Calculated properties

## YIn2 [Imma]
r²SCAN results
volume: 25.6 Å³ per atom

## MgVSi2O6 [R3]
r2SCAN+U results
bulk modulus: 218 GPa

## TiThGeO₆ [Cm]
HSE06 results
net moment: 0.00 μB per atom

## Ca2CrWO6 [P21/c]
GGA-PBE results
net moment: 0.20 μB per atom

## Zn₃Cs₂N₂S [P1̄]
r²SCAN results
calculated least direct gap: 1.72 eV

## V₂F₅ (vanadium fluoride) [P1̄]
r2SCAN+U results
density: 3.86 g/cm³
energy above competing phases: 22 meV/atom

## BaMn₂As₂ (barium manganese arsenide) [I4/mmm]
r²SCAN results
largest atomic moment: 3.94 μB
magnetisation: 0.00 T
lead of parallel spins over the best other order: -441.2 meV per magnetic atom
measured: ordered moment = 3.88 μB (tetragonal ThCr2Si2-type, for Mn, 10 K, neutron powder diffraction)

## VFeO₄-IV
r2SCAN+U results
volume: 9.9 Å³ per atom
measured: VFeO4 (Cmcm): volume = 11.86 Å³/atom (diffraction)

## Tl2MnF6 [F-43m]
r2SCAN+U results
volume: 17.3 Å³ per atom

## TaCoNi2 [Amm2]
r²SCAN results
energy of formation: -0.26 eV per atom

## gamma-ZrH
GGA-PBE results
bulk modulus: 115 GPa

## KBiTe₂ (potassium bismuth telluride) [R3̄m]
HSE06 results
calculated band gap: 1.65 eV

## BaLu₂O₄ (barium lutetium oxide) [P2₁/m]
r²SCAN results
energy of formation: -3.53 eV per atom

## CsAlF4 [C2/c]
r²SCAN results
energy of formation: -3.63 eV per atom

## LaOs₂Al₂C (lanthanum osmium aluminum carbide) [P4/mmm]
r²SCAN results
density: 9.86 g/cm³
cohesive energy: 6.17 eV/atom
states at Fermi level: 0.66 per eV per atom

## IrBC₄N₄ [C2/m]
a learned potential, which relaxed it where DFT didn't results
volume, as a learned potential alone relaxes it: 13.58 Å³ per atom
formation energy, as a learned potential alone relaxes it: 0.133 eV per atom
energy above rivals, as a learned potential alone relaxes it: 412 meV per atom

## NiMn(SeO3)2 [P21/c]
r2SCAN+U results
net moment: 0.00 μB per atom

## LiHS [P4/nmm]
r²SCAN results
energy of formation: -0.84 eV per atom
measured: LiHS (phase not stated): formation enthalpy = -254.4 kJ/mol

## Cr2V3I12 [C2/m]
r2SCAN+rVV10 results
density: 5.26 g/cm³
energy above competing phases: 46 meV/atom
cohesive energy: 3.05 eV/atom

## Co4H [Pm-3m]
r²SCAN results
volume: 9.0 Å³ per atom

## W₂Re₅B₄ (tungsten rhenium boride) [R3̄m]
GGA-PBE results
energy of formation: -0.10 eV per atom

## PbKI₃F₂ [I4mm]
r²SCAN results
net moment: 0.00 μB per atom

## BrF [Cmc2₁]
HSE06 results
calculated band gap: 2.75 eV

## NiAs-type FeS [P63/mmc]
r²SCAN results
density: 4.87 g/cm³
energy above competing phases: 117 meV/atom
cohesive energy: 4.24 eV/atom
states at Fermi level: 0.68 per eV per atom
measured: density = 4.83 g/cm³ (troilite, 301 K, X-ray density), cohesive energy = 4.14 eV per atom (NiAs type)

## Mg2ZrBr6 [P3m1], start: r²SCAN
G0W0 from r2SCAN results
least direct gap by G0W0 from r2SCAN: 1.89 eV
excess of the least direct gap over the band gap by G0W0 from r2SCAN: 0.10 eV

## CaFe2O4 [I-4]
r2SCAN+U results
energy of formation: -2.07 eV per atom
measured: CaFe2O4 (Pnma): formation enthalpy = -1530.9 kJ/mol (298 K)

## Hg3Te2Br2 [I213]
PBEsol, harmonic results
lowest optical phonon at Γ (negative if imaginary) by PBEsol: 9 cm⁻¹
highest phonon at Γ without the LO shift by PBEsol: 179 cm⁻¹
lowest phonon among the waves that double the cell (negative if imaginary) by PBEsol: 4 cm⁻¹
most imaginary phonon (negative, or 0 if there is none) by PBEsol: 0 cm⁻¹
top of the phonon spectrum by PBEsol: 180 cm⁻¹
mean phonon frequency by PBEsol: 77 cm⁻¹

## epsilon-TiH₂, compare: elements
GGA-PBEsol results
band gap in PBEsol: 0.00 eV
measured: TiH2 (Fm-3m): band gap = 0 eV (metallic, no gap)

## RhVO₄ (rhodium vanadium oxide) [Pmmn]
HSE06 results
calculated band gap: 0.97 eV

## stannite Cu2MnSnSe4 [I-42m]
r²SCAN results
volume: 23.7 Å³ per atom

## InCs₂BSe₅ [Cc]
r²SCAN results
volume: 33.7 Å³ per atom

## LiCa₂AuP₂ (lithium calcium gold phosphide) [P6̄m2]
r2SCAN+rVV10 results
volume: 19.9 Å³ per atom